Crystal	Symmetry	Case	Method	Volume [Å³/atom]	measured
laitakarite (Bi4Se3)	R-3m	-1.2% uniaxial strain along [0001]	HSE06+D3(BJ)	28.6	unstrained Bi4Se3 (R-3m): volume 30.08 Å³/atom (diffraction)
La₂Ni₄AlSi₃	P4̄m2	-	r²SCAN	16.3	-
ScNbNi₄Al₂	P6̄m2	-	TM	13.8	-
VFe₄AlSi₂	R3m	-2.4% uniaxial strain along [0001]	r²SCAN	10.6	-
Ru₄NiAl₅	C2/m	-1.5% uniaxial strain along [010]	r²SCAN+rVV10	12.8	-
NpCo₂Ge₂	I4/mmm	-	PBEsol+U	15.2	-
Ti8Sn	I4/mmm	-	PBEsol	17.0	-
RuIn₃	P4₂/mnm	-1.6% uniaxial strain along [100]	PBEsol	21.9	-